In₄Al₂B₂Sb₃As₅ (space group Amm2, No. 38) | r²SCAN | V/N: 25.1 A^3/atom
MnNiAl (space group P63/mmc) | PBE | V/N: 12.7 A^3/atom
TiSiO4 (space group F-43m), at 2 GPa | PBEsol | V/N: 20.3 A^3/atom
Pb₂Sn₄S₃Se₃ (space group Pm, No. 6), uniaxial strain ∥ [001]: -1% | PBE | V/N: 27.2 A^3/atom
CoAu₂CdZn₄ (space group R3̄m, No. 166) | PBEsol | V/N: 14.8 A^3/atom
Ti₃SeS₂ (space group Cm, No. 8), uniaxial strain ∥ [100]: -0.8% | PBEsol | V/N: 15.0 A^3/atom
SiGe (space group Fm-3m) | PBEsol | V/N: 17.5 A^3/atom
ordered ZnSe₀.₅Te₀.₅ (space group R3m, No. 160) | LDA | V/N: 24.6 A^3/atom
ZrCl₄ (space group P2/c, No. 13), uniaxial strain ∥ [010]: -4.5% | MACE-MPA-0+D3(BJ) (machine-learned potential) | V/N: 27.7 A^3/atom [experiment: unstrained ZrCl4 (P2/c): volume 27.82 Å³/atom (diffraction)]
LiBSe₂ (space group Cm, No. 8), under 20 GPa pressure | PBEsol | V/N: 13.8 A^3/atom
KY₂CuS₄ (space group Cmcm, No. 63), biaxial ε∥ = -0.5%, (001) plane | PET-OMAD-S+D3(BJ) (machine-learned potential) | V/N: 20.9 A^3/atom [experiment: unstrained KY2CuS4 (Cmcm): volume 22.50 Å³/atom (diffraction)]
Sr₃P₂As₄I₄ (space group P3m1, No. 156) | PET-OMAD-S (machine-learned potential) (remark: doubtful: it relaxed to a cell whose proportions differ from the given one's by over 8%) | V/N: 31.3 A^3/atom
MnFeNi (space group P3m1), -1.5% uniaxial strain along [0001] | PET-OMat-S (machine-learned potential) | V/N: 10.6 A^3/atom
BaSrNbPbO₆ (space group Pmmm, No. 47) | MACE-MPA-0 (machine-learned potential) | V/N: 15.9 A^3/atom
ordered Hf₀.₅Zr₀.₅O₂ (space group Pc, No. 7) | MACE-MPA-0 (machine-learned potential) | V/N: 11.5 A^3/atom
tetragonal perovskite KNbO₃, uniaxial strain ∥ [110]: -1.5% | PET-OMAD-S (machine-learned potential) | V/N: 12.8 A^3/atom [experiment: unstrained KNbO3 (P4mm): volume 12.98 Å³/atom (diffraction)]
CuIn₄AuSn₄ (space group C2, No. 5) | PBE | V/N: 25.2 A^3/atom
ordered NiGe₀.₅Si₀.₅ (space group P2₁/m, No. 11), biaxial ε∥ = +1.2%, (001) plane | MACE-MPA-0 (machine-learned potential) | V/N: 13.0 A^3/atom
CdGePAs (space group R3m, No. 160), uniaxial strain ∥ [0001]: -1% | PBEsol | V/N: 24.0 A^3/atom
CaIn₂SbP (space group P6₃mc, No. 186) | SevenNet-0 (machine-learned potential) | V/N: 29.3 A^3/atom
ordered HgTe₀.₅S₀.₅ (space group R3̄m, No. 166) | MACE-MPA-0 (machine-learned potential) | V/N: 25.8 A^3/atom
HgZnSSe (space group P3m1, No. 156), biaxial ε∥ = -3%, (0001) plane | SevenNet-0 (machine-learned potential) | V/N: 24.3 A^3/atom
ordered TiSi₀.₈₇₅Ge₀.₁₂₅ (space group Fmmm, No. 69) | PET-MAD-S 1.6 (machine-learned potential) | V/N: 14.7 A^3/atom
CdSn3O4 (space group P4mm) | r2SCAN+rVV10 | V/N: 17.2 A^3/atom
WMo₂ReS₈ (space group Pmm2, No. 25), uniaxial strain ∥ [010]: -2.4% | rev-vdW-DF2 | V/N: 17.4 A^3/atom
CdSnS₂ (space group P4mm, No. 99) | rev-vdW-DF2 | V/N: 24.2 A^3/atom
WMoS₃Se (space group Cm, No. 8), biaxial ε∥ = +3%, (100) plane | PET-OMat-S+D3(BJ) (machine-learned potential) | V/N: 18.8 A^3/atom
TiMo (space group Pm-3m) | PBE | V/N: 15.8 A^3/atom
Cs₄WSeO₆ (space group P3, No. 143) | PET-MAD-S 1.6 (machine-learned potential) | V/N: 26.5 A^3/atom
YCuOTe (space group P3m1) | PBEsol | V/N: 20.5 A^3/atom
GaAl4As5 (space group R3m), -1.2% uniaxial strain along [0001] | LDA | V/N: 22.1 A^3/atom
1T-Li₂MnO₂, uniaxial strain ∥ [0001]: +1.5% | rigid-ion Morse (force field) | V/N: 9.4 A^3/atom [experiment: unstrained Li2MnO2 (P-3m1): volume 9.38 Å³/atom (diffraction)]